Simulation summary

## cubic gallium monoarsenide (110), 16.3 Å film
HSE06@PBE results
computed Eg: 1.29 eV
experiment: bulk GaAs (zincblende, F-43m): band gap = 1.42 eV (300 K, spectroscopic ellipsometry)